Simulation summary

| crystal | space group | system | method | result | measured |
|---|---|---|---|---|---|
| urea (CH4N2O) | #113 | 1 GPa | LDA | average volume per atom 7.7 Å³ per atom | CH4N2O (P-421m) at ambient pressure: volume = 9.11 Å³/atom (293 K, diffraction) |
| Au2Ge | Fm-3m | - | PET-OMat-S (machine-learned potential) | longitudinal wave speed c_L in a polycrystal 3.169 km s⁻¹; speed of sound (shear waves, polycrystal) 1.442 km s⁻¹; Debye temperature from elastic constants 177.6 K | - |
| monoclinic La2NbO8Ta | #5 | under biaxial strain of +1.6% in the (100) plane | SCAN | electron band mass 2.47 m_0 | - |
| tetragonal O4Sn2Ti | #135 | uniaxial strain ∥ [110]: +3% | PET-OMAD-S (machine-learned potential) | strain energy 4.208 meV atom⁻¹; uniaxial stress (tension positive) 2.875 GPa | - |
| NiAs-type AlAs | P63/mmc | +1% biaxial strain in the (0001) plane | PBEsol | calculated band gap 0.00 eV | unstrained AlAs (F-43m): band gap = 2.15 eV (300 K) |
| wolframite-type gallium tantalate | #13 | under biaxial strain of +1% in the (001) plane | HSE06 | average volume per atom 10.7 Å³ per atom | - |
| monoclinic C2H3N (acetonitrile) | #14 | 1.5 GPa | rVV10 | average volume per atom 8.9 Å³ per atom | C2H3N (P21/c) at ambient pressure: volume = 9.72 Å³/atom (293 K, diffraction) |
| BaGe3O4 | P-62c | on the lattice of BaSn3O4 | r2SCAN | incompressibility 16 GPa | - |